RbTbS2 (R-3m): theory against experiment

Volume
- calculated, PBEsol: 26.64 Å³/atom
- calculated, MACE-MPA-0+D3(BJ) (machine-learned potential): 26.94 Å³/atom
- calculated, r2SCAN+rVV10: 27.17 Å³/atom
- calculated, r2SCAN: 27.6 Å³/atom
- measured: 27.48 Å³/atom (293 K, diffraction)

Lattice constant c
- calculated, PBEsol: 22.64 Å
- measured: 22.874 Å
- measured: 22.8 Å (α-NaFeO2 type, X-ray diffraction)

Lattice constant a
- calculated, PBEsol: 4.039 Å
- measured: 4.07 Å (α-NaFeO2 type, X-ray diffraction)
- measured: 4.08 Å